Simulation summary

Crystal, Symmetry, System, Functional, Result, lab value
SrCuGa, P213, (110) surface, r²SCAN+rVV10, electron work function 2.67 eV, -
Ti2SiC MAX phase, -, interstitial Na atom, r2SCAN meta-GGA, net cell magnetic moment change ΔM for one added Na atom 0.00 μB, -
(12-32) rhombohedral germanium monotelluride surface, -, -, r²SCAN+rVV10, surface energy 0.45 J/m², -
K2Gd2Sb2Se9, C2/m, -, r²SCAN+rVV10, total magnetic moment per atom 0.00 μB/atom, -
cubic zinc peroxide, -, -, HSE06 hybrid DFT, calculated energy band gap 4.52 eV, "ZnO2 (Pa-3): band gap = 4.6 eV (nanostructure, optical absorption)"
Mo3Co3N, Fd-3m, -, r²SCAN+rVV10, volume per atom 11.8 Å³ per atom, -
(1 1 0) Ba4Nb4O11 surface, P4/mmm, -, r2SCAN meta-GGA, surface energy 1.24 J/m², -
(11-22) ErAgPb surface, P-62m, -, r2SCAN meta-GGA, surface energy 1.06 J/m², -